compound, symmetry, system, method, computed min. direct gap [eV], experimental value
NH6AsO4, I-42d, -, B3LYP, 6.47, -
monoclinic TlAsS2, P2_1/c, on the r2SCAN+rVV10 structure, r2SCANh, 2.45, "band gap = 2.25 eV (lorandite, single crystal, polarized optical spectroscopy)"
defect chalcopyrite ZnIn2Te4, -, -, B3LYP, 1.79, smallest direct gap = 1.87 eV (reflectivity)
Ba3Bi2TeO9, P-3c1, -, HSE06+D3, 3.20, -
wadeite-type K2Si4O9, -, -, revPBE, 4.95, -
LiCu3TiS4, P-43m, on the r2SCAN structure, HLE17, 1.99, -
euclase (BeAlSiO4(OH)), -, -, PBE, 5.53, -
cotunnite-type SnCl2, Pnma, -, PBE, 3.17, band gap = 3.9 eV